BaBe2Sb2 (P-3m1)
functional: r2SCAN+rVV10
cell volume per atom: 25 Å³ per atom

CaCuPH (No. 187)
functional: r²SCAN
cell volume per atom: 14 Å³ per atom

Cu2ScIrS4 (No. 6)
functional: r²SCAN
cell volume per atom: 17 Å³ per atom

KBeAs (No. 194)
functional: r²SCAN
cell volume per atom: 23 Å³ per atom

Hf3TaC4 (No. 221)
functional: r²SCAN
cell volume per atom: 12 Å³ per atom

anatase-type tin dioxide
functional: r²SCAN
cell volume per atom: 14 Å³ per atom
expt.: SnO2 (P42/mnm): volume = 11.91 Å³/atom (diffraction)

BaAuPbSn (No. 63)
functional: PBEsol
cell volume per atom: 30 Å³ per atom

InGe2Cl6F (P-6m2)
functional: rev-vdW-DF2
cell volume per atom: 26 Å³ per atom